crystal, symmetry, case, method, result, experimental value
BeTi, Pm-3m, -, GGA-PBEsol, crystallographic density Dx 3.854 g/cm3; average nearest-neighbor distance 2.516 Å; lattice parameter along the a axis 2.905 Å; average Ti-site bond length (8 nearest neighbors) 2.516 Å, "a = 2.94 Å (B2, CsCl type, metastable phase, approximate stoichiometry)"
alpha-Si3N4, No. 159, -2.4% equibiaxial strain in (10-10), GGA-PBE, lattice parameter c 5.524 Å; crystallographic density Dx 3.222 g/cm3; average nearest-neighbor distance 1.720 Å; d_min(Si–first shell) 1.708 Å; longest center-to-vertex distance in the Si coordination polyhedron 1.749 Å; lattice strain perpendicular to the (10-10) planes 1.550 %, "unstrained Si3N4 (α hexagonal, P31c): density 3.18 g/cm³ (theoretical density); unstrained Si3N4 (α, P31c): a = 7.748, c = 5.617 Å (polycrystal, X-ray diffraction)"
hexagonal diamond Sn, -, -, GGA-PBE, minimum optical phonon frequency ω_min at the Γ point (imaginary modes negative) 28.58 cm^-1, -
Ga2AlN3, P3m1, -, GLLB-SC, electron band mass 0.25 mₑ, -
Cd2Bi2O7, No. 227, -, MACE-MPA-0 (machine-learned potential), ΔEf -1.04 eV per atom, -
TaC, No. 216, -, LDA, mean atomic volume 13.4 Å^3/atom, TaC (Fm-3m): volume 11.04 Å³/atom (diffraction)
MnS2, No. 205, nonmagnetic calculation, r²SCAN, energy relative to the FM-initialized state 603.2 meV per Mn atom, -
MgZnO2, No. 187, -1.5% equibiaxial strain in (10-10), rigid-ion Morse (force field), energy relative to the unstrained structure 2.490 meV/atom; average in-plane stress (σxx + σyy)/2 (tensile > 0) -2.467 GPa, -